Task: estimate the r2SCAN+rVV10 result for TlTaH2Cl8 [P-1, no. 2].
Answer: energy of formation -1.25 eV/atom

Task: estimate the r2SCAN+U result for CsMoF6 [Immm, no. 71].
Answer: energy of formation -2.84 eV/atom
When CsMoF6 (R-3) is measured, the formation enthalpy is -2117 kJ/mol (298 K, alkaline hypochlorite hydrolysis calorimetry).

Q: What does r2SCAN give for UPdPt6 [P4/mmm, no. 123]?
A: The energy of formation is -0.49 eV/atom.

Q: What does r2SCAN give for Pt3In [I4/mmm]?
A: The energy of formation is -0.40 eV/atom.

Task: estimate the r2SCAN result for SrY3 [P-6m2, no. 187].
Answer: energy of formation 0.10 eV/atom

Q: What does r2SCAN give for Nb9Te8 [P1, no. 1]?
A: The energy of formation is -0.49 eV/atom.

Task: estimate the r2SCAN result for Pr2MgNi2 [P4/mbm, no. 127].
Answer: energy of formation -0.23 eV/atom

Q: What does r2SCAN give for Li6O(AsO4)Br [F-43m]?
A: The energy of formation is -2.00 eV/atom.